Computed values

* BaSe3 (Cmcm, orthorhombic), S-on-Se substitution (4-fold site), doped with 16.7% sulfur: LAK computed largest eigenvalue gap in the neighborhood of the Fermi level 0.739 eV, computed E_LUMO − E_HOMO 0.739 eV; vs lab value: undoped BaSe3 (P-421m): band gap 1.6 eV (powder, optical absorption edge)